Calculated properties

compound & symmetry & case & experiment & theory & remark & result \\
\hline
PdV2SrO8 & P-3, trigonal & - & - & HSE & - & calculated band-gap energy 3.4 eV \\
ordered PbSnS0.5Se1.5 & Pmm2, orthorhombic & uniaxial [010] strain of +0.75% & - & r²SCAN & - & E_strain 0.598 meV per atom; uniaxial stress (tension positive) 0.905 GPa \\
CuCNSe & R3m & - & - & RPA@r2SCAN & - & formation enthalpy 0.3 eV/atom \\
ordered AgBr0.75Cl0.25 & Amm2, orthorhombic & - & - & GGA-PBEsol & - & ρ 4.993 g/cm^3; average nearest-neighbor distance ⟨dNN⟩ 2.594 angstrom; lattice parameter a 4.373 angstrom; b 10.53 angstrom; c 10.21 angstrom; average bond length from Cl to its 4 closest atoms 2.570 angstrom \\
SrZn2Al2 & P4/mmm & - & - & GGA-PBEsol & - & electrical resistivity at 300 K 11 uOhm cm \\
ZnTiZr & I4mm, tetragonal & - & - & HSE & - & formation enthalpy -0.2 eV/atom \\
ordered Mg0.25Zn0.25Cd0.5Se & Cm, monoclinic & - & - & MACE-MPA-0 (machine-learned potential) & - & bulk modulus 44 GPa \\
Mg5ZnS2Te4 & P3m1 & +2.4% biaxial strain in the (0001) plane & - & GGA-PBEsol & - & cell volume per atom 29 Å³ per atom \\
wurtzite BeS & P63mc & - & BeS (F-43m): band gap = 5.5 eV & r2SCANh & - & calculated band-gap energy 4.7 eV \\
HfSi3C4 & Amm2, orthorhombic & constrained to the TiSi3C4 lattice & - & GGA-PBEsol & without LO-TO splitting & highest Γ-point phonon frequency 895 cm^-1 \\
TiTaGaC & P-3m1 & - & - & GGA-PBEsol & - & lowest zone-center optical phonon frequency (negative if imaginary) 77.97 cm^-1 \\
Ta3AgAu2 & C2/m & - & - & WC & doubtful: it includes the strain energy of another functional's geometry & energy relative to the composition-weighted average of TaAu and TaAg in their P4/mmm forms -12.23 meV per atom \\
α-CF4 & C2/c & at 2 GPa & - & rVV10 & - & calculated band-gap energy 9.3 eV \\
CdCuCsSe2 & Cmme, orthorhombic & - & - & HSE & - & calculated lowest direct bandgap 3.134 eV \\
manganese telluride (MnTe) & P63/mmc, hexagonal & - & - & DFT-LDA & not the ground state & net magnetization 1.7 μB/atom \\
Ru3CoMo4W2 & Amm2, orthorhombic & - & - & GGA-PBEsol & - & N(E) within ~0.4 eV of EF 1.024 states/eV per atom; spin polarisation near the Fermi level -19.79 %; ω_max(Γ) of the simulation cell 244.0 cm^-1; max. atomic spin moment ms 1.294 Bohr magnetons \\
WPtBaO6 & P312, trigonal & - & - & r²SCAN & - & calculated band-gap energy 2.1 eV \\
rutile MoO2 & P42/mnm & - & volume = 11.02 Å³/atom (diffraction) & MACE-MPA-0 (machine-learned potential) & - & cell volume per atom 12 Å³ per atom \\
In2ZnSiN4 & I-42m, tetragonal & - & - & r2SCAN-L & - & calculated band-gap energy 1.0 eV \\
Al2AgNiRu & I4mm, tetragonal & under biaxial strain of +2.25% in the (001) plane, other dimensions fixed & - & HSE & - & calculated band-gap energy 0.0 eV \\
Li3BrICl & Cc, monoclinic & - & - & GGA-PBEsol & - & bulk modulus 20 GPa \\
CuAgHf4 & P4/mmm, tetragonal & - & - & r²SCAN & - & electrical resistivity at 300 K 40 uOhm cm \\
ordered Cd0.2Zn0.8Se & R3m, rhombohedral & -0.75% isotropic strain within the (0001) plane & - & HSE & without LO-TO splitting & highest Γ-point phonon frequency 242 cm^-1 \\
HfZrO4 & P21/m & on the lattice of HfTiO4 & - & PBEsol+U & - & calculated band-gap energy 4.8 eV \\
Sn2V6O & P-3m1, trigonal & - & - & HSE & - & calculated band-gap energy 0.0 eV \\
ScAs3Te6 & R3m, rhombohedral & - & - & DFT-LDA & - & cell volume per atom 27 Å³ per atom \\
Ag2SrS2 & P-3m1, trigonal & - & - & r²SCAN & - & cell volume per atom 22 Å³ per atom \\
InAuAt4 & I-4, tetragonal & - & - & PET-MAD-S 1.6 (machine-learned potential) & without LO-TO splitting & highest Γ-point phonon frequency 155 cm^-1 \\
ScPb2TaO6 & Amm2 & - & - & AM05 & - & cell volume per atom 14 Å³ per atom \\
RuRh3 & Pmmm & - & - & HSE & - & N(E) within ~0.2 eV of EF 0.834 states/eV per atom \\
ordered HgS0.5Te0.5 & P-4m2, tetragonal & +3% isotropic strain within the (001) plane & - & SCAN+rVV10 & - & E_strain 7.430 meV per atom; half-trace of the in-plane stress tensor (compression negative) 1.040 GPa \\
wolframite-type scandium niobate & - & under biaxial strain of +3% in the (001) plane, other dimensions fixed & - & r²SCAN & - & average nearest-neighbor distance ⟨dNN⟩ 1.962 angstrom; shortest bond length from Sc to its first coordination sphere 2.105 angstrom; d_max from Sc to its first coordination shell 2.286 angstrom \\